First-principles data

Sb2C6PF9 (space group Pm)
functional: r2SCAN+rVV10
average volume per atom: 14.1 Å³/atom

Rb<sub>2</sub>KMoF<sub>6</sub> (space group Fm-3m, no. 225)
functional: r2SCAN+U
average volume per atom: 18.8 Å³/atom
lab value: volume = 17.69 Å³/atom (diffraction)

zinc cyanamide (space group Cm, no. 8)
functional: r2SCAN+D4
average volume per atom: 12.1 Å³/atom
lab value: ZnCN2 (I-42d): volume = 13.16 Å³/atom (293 K, diffraction)

w-boron nitride
functional: DFT-r2SCAN
average volume per atom: 5.9 Å³/atom
lab value: BN (F-43m): volume = 5.91 Å³/atom (diffraction)

KMoCl<sub>6</sub> (space group C2, no. 5)
functional: r2SCAN+U+rVV10
average volume per atom: 27.9 Å³/atom

Ge<sub>2</sub>RuI<sub>6</sub> (space group C2/m, no. 12)
functional: r2SCAN+rVV10
average volume per atom: 33.9 Å³/atom

SrYb<sub>4</sub>Si<sub>5</sub>O<sub>17</sub> (space group P2<sub>1</sub>/m, no. 11)
functional: DFT-r2SCAN
average volume per atom: 12.9 Å³/atom

CuFe2CrS5 (space group P21/m)
functional: DFT-r2SCAN
average volume per atom: 18.9 Å³/atom